Calculated properties

InGaTe2 (space group I4/mcm) (+3.6% biaxial strain in the (001) plane) was studied in r²SCAN, where its lowest zone-center optical phonon frequency (negative if imaginary) equals -37.64 cm^-1.
h-BN-type magnesium oxide (started as P63/mmc) was studied in GGA-PBEsol, where its mean atomic volume equals 11.1 A^3/atom. Measurements on MgO (Fm-3m) find a volume of 9.35 Å³/atom (300 K, diffraction).
Within PET-MAD-S 1.6 (machine-learned potential), Al2ZnP2I2 (space group #42) (C2 order with 100% unlike pairs) is found to have a total energy minus that of the C2 configuration in which 50% of pairs are unlike of -18.56 meV atom⁻¹.
ordered Hg0.5Zn0.5S (space group #156) was studied in GGA-PBEsol, where its lattice constant a equals 3.948 Å, its cell parameter along the c axis equals 6.580 Å, its volumetric mass density equals 6.173 g/cm3 and its average nearest-neighbor distance ⟨d_NN⟩ equals 2.378 Å.